Computed values

crystal & space group & system & theory & mean atomic volume [Å^3/atom] & experimental value \\
\hline
PbCd5S4Se2 & P3m1 & - & PBEsol & 27.0 & - \\
orthorhombic lead(II) oxide & - & at a pressure of 1 GPa & HSE06+D3 & 19.1 & PbO (Pbcm) at ambient pressure: volume 19.22 Å³/atom (diffraction) \\
PbSnSe2 & Amm2 & +2% axial strain in the [010] direction & r2SCAN+rVV10 & 27.7 & - \\
Pt3NiZn & Cmcm & ferromagnetic configuration & r2SCAN & 14.0 & - \\
YRuIn5 & P4/mmm & - & PBEsol & 22.3 & - \\
PbAu2GeO4 & I222 & - & MACE-MPA-0 (machine-learned potential) & 17.4 & - \\
BaMgNi5P2 & P4/mmm & +0.5% axial strain in the [110] direction & PBEsol & 15.1 & - \\
Sc2SeTe2 & R-3m & under biaxial strain of +0.8% in the (0001) plane & r2SCAN+rVV10 & 27.8 & - \\